Simulation summary

r2SCAN gives Na2Sr2Pd [I4/mmm] a largest local moment of 0.03 Bohr magnetons, a μ_0M_s of 0.02 T and a modulus of the electron spin polarization P(EF) of 8 %.
r2SCAN predicts that MoMnRh2 [P4/mmm] has a largest local moment of 3.90 Bohr magnetons, a μ_0M_s of 0.00 T, a modulus of the electron spin polarization P(EF) of 0.0 % and an energy of the lowest non-ferromagnetic order relative to the ferromagnetic state of -158 meV per magnetic atom.
r²SCAN+rVV10 predicts that CsNiF5 [Immm] (remark: the magnetic order is undecided) has a largest local moment of 0.49 Bohr magnetons, a μ_0M_s of 0.06 T and an energy of the lowest non-ferromagnetic order relative to the ferromagnetic state of 1 meV per magnetic atom.
r²SCAN+rVV10 gives NaCu2S2 [R-3m] a largest local moment of 0.06 Bohr magnetons, a μ_0M_s of 0.02 T, a modulus of the electron spin polarization P(EF) of 7 % and an energy of the lowest non-ferromagnetic order relative to the ferromagnetic state of 1 meV per magnetic atom.
r²SCAN+rVV10 predicts that CrF3 [R-3c] has a largest local moment of 2.37 Bohr magnetons, a μ_0M_s of 0.00 T and an energy of the lowest non-ferromagnetic order relative to the ferromagnetic state of -9 meV per magnetic atom. Experiment gives it an ordered moment of 3 μB (rhombohedral VF3 type, for Cr, neutron diffraction).
r²SCAN+rVV10 predicts that YBrF [P4/nmm] (remark: the magnetic order is undecided) has a largest local moment of 0.29 Bohr magnetons, a μ_0M_s of 0.00 T, a modulus of the electron spin polarization P(EF) of 0.0 % and an energy of the lowest non-ferromagnetic order relative to the ferromagnetic state of -2 meV per magnetic atom.
r2SCAN predicts that γ′-TaCo3 has a largest local moment of 0.84 Bohr magnetons, a μ_0M_s of 0.45 T, a modulus of the electron spin polarization P(EF) of 92 % and an energy of the lowest non-ferromagnetic order relative to the ferromagnetic state of 25 meV per magnetic atom.
r2SCAN predicts that KFeZnAs2 [I-4m2] has a largest local moment of 3.26 Bohr magnetons, a μ_0M_s of 0.00 T and an energy of the lowest non-ferromagnetic order relative to the ferromagnetic state of -387.9 meV per magnetic atom.
r²SCAN+rVV10 gives NiTeO4 [Cmmm] a largest local moment of 1.64 Bohr magnetons, a μ_0M_s of 0.00 T and an energy of the lowest non-ferromagnetic order relative to the ferromagnetic state of -32 meV per magnetic atom.
r²SCAN+U gives Mn2FeSbO6 [R-3] a largest local moment of 4.11 Bohr magnetons, a μ_0M_s of 0.00 T and an energy of the lowest non-ferromagnetic order relative to the ferromagnetic state of -52 meV per magnetic atom. As measured, it has a saturation moment per atom of 0.435 μB (ilmenite-type, Fe/Sb disordered, ceramic, 10 K, SQUID magnetometry).
r2SCAN predicts that LiRh3 [P-6m2] (remark: the magnetic order is undecided) has a largest local moment of 0.41 Bohr magnetons, a μ_0M_s of 0.24 T, a modulus of the electron spin polarization P(EF) of 21 % and an energy of the lowest non-ferromagnetic order relative to the ferromagnetic state of 1 meV per magnetic atom.
r2SCAN predicts that TaSeS [R3m] has a largest local moment of 0.33 Bohr magnetons, a μ_0M_s of 0.13 T, a modulus of the electron spin polarization P(EF) of 51 % and an energy of the lowest non-ferromagnetic order relative to the ferromagnetic state of 1 meV per magnetic atom.